DFT results

r²SCAN+D3(BJ) gives C26H12Cl4GaSe14 (P21/m, monoclinic) a mean distance from the Se site to its first shell of neighbours of 1.878 Å.
MACE-MPA-0 (machine-learned potential) gives In2BiTe (R-3m) a formation energy of -0.12 eV per atom.
r2SCAN gives Ta3V3N10 (Amm2, orthorhombic) ((001) in-plane biaxial strain of +1%) a lattice constant a of 10.06 Å, a lattice constant b of 3.873 Å, a lattice constant c of 9.786 Å, a density of 7.276 g/cm³, a mean distance to the nearest neighbour of 1.906 Å and a shortest distance from Ta to its first shell of neighbours of 1.994 Å.
r2SCAN gives ScPb2TaO6 (P4/mmm, tetragonal) a density of 9.065 g/cm³, a mean distance to the nearest neighbour of 2.145 Å, a lattice constant a of 4.056 Å, a lattice constant c of 8.197 Å and a mean distance from the Ta site to its 6 nearest neighbours of 2.006 Å.
LDA predicts that SnMg5Se4Te2 (P3m1, trigonal) has a computed band gap of 1.03 eV.
r2SCAN predicts that La5TiSe4 (I4/m, tetragonal) has a computed band gap of 0.00 eV.
PET-OMat-S (machine-learned potential) gives Ba3LaAu4 (P4/mmm, tetragonal) a volume of 31.5 Å³ per atom.
optPBE-vdW gives Ag2FeCuP2O8 (P-4, tetragonal) ([001] axis strained uniaxially by -1.5%) a largest spin moment on one atom of 3.668 μB.
B3LYP predicts that CdC2N2S2 (C2/c, monoclinic) (in the unit cell of CaC2N2S2) has a computed band gap of 2.78 eV.
vdW-DF2 predicts that barium bismuth oxide (P-1, triclinic) has a density of states within about 0.2 eV of the Fermi level of 0.057 states/eV per atom.
r2SCAN gives Cr (Im-3m) (+6.75% shear strain between [001] and [110]) a computed band gap of 0.00 eV. In the lab, unstrained Cr (Im-3m) shows a band gap of 0 eV (a metal, no gap).
HSE03 predicts that rhombohedral ScCuO2 has a computed band gap of 3.41 eV. Measurements on ScCuO2 (R-3m) find an optical gap of 3.88 eV (3-layer polytype, powder, UV-vis absorption spectra).
HSE06 gives ordered Mg0.25Cd0.25Hg0.5Se (P-1, triclinic) ((010) in-plane biaxial strain of +2.4%) a computed smallest direct gap of 2.088 eV.
HISS+SOC predicts that Y4Pt3Ga (Pmm2, orthorhombic) has a density of states within about 0.2 eV of the Fermi level of 0.548 states/eV per atom.
M11-L predicts that PtAg3 (Pm-3m, cubic) (remark: doubtful: the k-mesh, or the interpolation on it, may be too coarse) has a density of states within about 0.2 eV of the Fermi level of 0.231 states/eV per atom and a mean Fermi velocity of 10.42 10⁵ m/s.
PBEsol predicts that TaNbIr (Fmmm) has a lowest optical phonon at the zone centre (negative if imaginary) of 96.77 cm⁻¹.